First-principles data

At the DFT-PBEsol level, rhombohedral Ga₇PAs₆ (space group R3, No. 146) shows an electron effective mass m* of 0.04 m_0. At the MACE-MPA-0 (machine-learned potential) level, hexagonal YNbN₂S (space group P6̄m2, No. 187) (+1% uniaxial deformation along [0001], cell otherwise fixed) (remark: without LO-TO splitting) shows a highest optical phonon frequency at Γ of 678 cm^-1. At the DFT-PBE level, tetragonal hafnium ruthenium selenide HfRuSe₄ (space group P4/mmm, No. 123) shows a lowest optical phonon frequency at Γ (imaginary shown as negative) of 75.76 cm^-1. At the vdW-DF2 level, monoclinic PdNb₂S₃Se₃ (space group Cm, No. 8) ([010] axis strained uniaxially by -0.8%) shows an average volume per atom of 23.4 Å³/atom. At the DFT-PBE level, an ultrathin sheet of rhenium telluride ReTe₂ (in the WTe₂ lattice) shows a calculated band gap of 0.00 eV. According to DFT-r2SCAN, cubic HfW intermetallic (space group Pm3̄m, No. 221) has an average DOS within approximately ±0.2 eV of the Fermi level of 1.510 states/eV per atom and an average band velocity magnitude at EF of 5.169 10⁵ m/s. According to PBE0+D3(BJ), Mg6S2Se3Te (space group P3m1) has a calculated minimum direct energy gap of 3.150 eV. According to DFT-PBEsol, monoclinic sodium magnesium lanthanum antimonide NaMg₄LaSb₄ (space group P2/m, No. 10) (in the NaMg₄LaBi₄ lattice) has an electron effective mass m* of 0.32 m_0. According to DFT (LDA), eta-MgZn₂ (space group P6₃/mmc, No. 194) (remark: doubtful: it includes the strain energy of another functional's geometry) has a formation energy of -0.12 eV atom⁻¹. Experiment gives it a formation enthalpy of -41.4 kJ/mol, or -0.143 eV/atom (298 K, acid solution calorimetry). At the DFT (LDA) level, layered Li₂MnO₃ (space group C2/m, No. 12) ([010] axis strained uniaxially by +1.6%) shows an a-axis length of 4.816 Å, a unit-cell edge length b of 8.489 Å, a lattice parameter c of 4.889 Å, a D_calc of 4.114 g/cm^3, an avg. NN distance rNN of 1.918 Å and a shortest O–neighbor distance in the first coordination shell of 1.875 Å. When Li2MnO3 (monoclinic layered, C2/m) is measured, a = 4.926, b = 8.512, c = 5.022 Å (powder XRD, on the paper's own axes). When unstrained Li2MnO3 (monoclinic, C2/m) is measured, the density is 3.9 g/cm³. At the DFT-PBE level, fluorite-type CoSi₂ shows a lowest optical phonon frequency at Γ (imaginary shown as negative) of 329.9 cm^-1. According to MS2, an ultrathin sheet of nickel oxide NiO (remark: doubtful: the run may have ended in a false, metastable or unconverged electronic or spin state) has an average DOS within approximately ±0.2 eV of the Fermi level of 0.624 states/eV per atom, a near-EF spin polarization of -45.76 % and a highest spin moment of any atom of 0.945 μ_B. According to PBE+D3(BJ), hexagonal ordered WS₀.₅Se₁.₅ (space group P6̄m2, No. 187) has an average volume per atom of 19.2 Å³/atom. At the DFT-PBEsol level, Sr3Ru2SnO9 (space group Cmmm) (+1.5% biaxial strain in the (001) plane, other dimensions held) shows an average DOS within approximately ±0.4 eV of the Fermi level of 0.369 states/eV per atom, a near-EF spin polarization of -12.61 % and a highest spin moment of any atom of 1.340 μ_B. According to revPBE, orthorhombic MnFe₃Ni₃Co intermetallic (space group Pmm2, No. 25) (pressurized to 9 GPa) has an average DOS within approximately ±0.4 eV of the Fermi level of 1.195 states/eV per atom, a near-EF spin polarization of -24.72 % and a highest spin moment of any atom of 2.825 μ_B. According to MACE-MPA-0 (machine-learned potential), rhombohedral Zn₇S₂Se₅ (space group R3m, No. 160) has a formation energy of -0.74 eV atom⁻¹.